Ge₂N₂O (Cmc2₁), +1% biaxial strain in the (001) plane by PET-OMat-S (machine-learned potential) -> atomic volume 14.5 A^3/atom; vs experiment: unstrained Ge2N2O (Cmc21): volume 13.68 Å³/atom (diffraction)
Ca2MoWO8 (I-4) by GGA-PBE -> atomic volume 13.4 A^3/atom
Ga₃PAsSb (P3m1) by GGA-PBE -> atomic volume 24.8 A^3/atom
SrAg4PSb (R3m) by GGA-PBE -> atomic volume 22.3 A^3/atom
MgZnSn2O6 (R3), at 6 GPa by r²SCAN -> atomic volume 11.0 A^3/atom
ordered Zr₀.₅Ti₀.₅O₂ (Pc), +1.5% uniaxial strain along [100] by PET-MAD-S 1.6+D3(BJ) (machine-learned potential) -> atomic volume 10.9 A^3/atom
ordered Ge₀.₇₅Si₀.₂₅ (P3m1) by rSCAN -> atomic volume 22.2 A^3/atom
Zn4Se3Te (P3m1) by GGA-PBEsol -> atomic volume 23.7 A^3/atom